Within PBEsol, Lu3PdNi2 in P4/mmm, #123 (-2% (100) biaxial strain) is found to have a volume per atom of 17.6 Å³ per atom.

Ti4WN5 in I4/mmm was studied in SCAN+rVV10 (remark: doubtful: it includes the strain energy of another functional's geometry), where its formation energy from the elements equals -1.60 eV atom⁻¹.

BaRhO6Cl in P312, #149 was studied in PBEsol+DMFT, where its highest long-lived on-site d-electron moment in the paramagnetic (PM) phase equals 0.000 Bohr magnetons and its largest equal-time local magnetic moment of any d shell equals 1.143 Bohr magnetons.

Within CHGNet 0.3.0+D3(BJ) (machine-learned potential), Sc5CuSe6S2 in R3m, #160 (-0.5% (0001) biaxial strain) is found to have a volume per atom of 22.5 Å³ per atom.

Within GW (G₀W₀@HSE06), BiF3 in Cmcm, #63 is found to have a calculated minimum vertical band gap of 7.596 eV and a median energy of optical transitions of 10.98 eV.

Y3MnAl3Sn2 in P-62m was studied in r2SCAN, where its formation energy from the elements equals -0.59 eV atom⁻¹.

Within TM, Ni2Cu in P2/m, #10 (remark: doubtful: it includes the strain energy of another functional's geometry) is found to have a formation energy from the elements of 0.04 eV atom⁻¹.

Mg2CdI6 in C2/m, #12 (pressurized to 2 GPa) was studied in rMS-RPBEl, where its electron band mass equals 0.71 m₀.

Within PBEsol, LaCoSn in P4/nmm, #129 (remark: without LO-TO splitting) is found to have a highest Γ-point phonon frequency of 197 cm^-1.

Within HSE06, La2SiO5 in C2/c, #15 (biaxially strained by +3% in the (001) plane, cell otherwise fixed) is found to have an electron band mass of 0.64 m₀.

Within optPBE-vdW, NiPtAuZn in P4/mmm, #123 (FM) is found to have a DOS near EF (about ±0.4 eV) of 0.952 states/eV per atom, a near-EF spin polarization of -23.92 % and a highest spin moment of any atom of 0.340 Bohr magnetons.

Ti3RuZn2 in P4/mmm, #123 was studied in PBEsol, where its wavenumber of the lowest-lying optical phonon at the Brillouin zone centre (negative if imaginary) equals 113.5 cm^-1.

MgCdZn5O7 in R3m, #160 was studied in SG4, where its orientationally averaged effective hole mass (harmonic average) equals 0.462 m₀.

Within LDA, PbMoO4 in I41/amd is found to have an orientationally averaged effective hole mass (harmonic average) of 0.654 m₀.

Within r2SCAN, Nb8Fe in Fmmm, #69 (pressurized to 4 GPa) is found to have a maximum first-shell Fe–neighbour separation r_max of 2.749 Å and a volumetric strain of -2.087 %.

Within rev-vdW-DF2, CdSiS in P3m1, #156 is found to have a volume per atom of 22.2 Å³ per atom.

Sn3Br4I2 in P-3m1, #164 (+2% (0001) biaxial strain) was studied in LDA, where its orientationally averaged effective hole mass (harmonic average) equals 1.102 m₀.

Within r2SCAN, MgNdNi2P2 in P-3m1, #164 (remark: doubtful: it relaxed to a cell whose proportions differ from the given one's by over 8%) is found to have a wavenumber of the lowest-lying optical phonon at the Brillouin zone centre (negative if imaginary) of 65.33 cm^-1.

Within PET-OMat-S (machine-learned potential), β-Sn (+1.2% strain applied along the [001] axis) is found to have an E(ε) − E(0) of 1.061 meV/atom and a uniaxial stress σ (positive in tension) of 0.955 GPa.

Ti3GaC in Pm-3m, #221 (+1.5% (001) biaxial strain) was studied in r2SCAN-L, where its volume per atom equals 14.6 Å³ per atom.

Within HSE06+D3, ScSiS3 in R-3, #148 is found to have a volume per atom of 21.7 Å³ per atom.

SrAu2GeTe4 in I222, #23 was studied in PBEsol, where its volume per atom equals 29.9 Å³ per atom.

Within r2SCAN, L12 TiCo3 (+3% (110) biaxial strain) (remark: doubtful) is found to have a volume per atom of 12.0 Å³ per atom. Measurements on unstrained TiCo3 (Pm-3m) find a volume of 11.38 Å³/atom (diffraction).

LuF3 in Pm-3m (+2.4% uniaxial strain along [001], other dimensions held) was studied in HSE06@PBE, where its calculated band gap Eg equals 9.11 eV.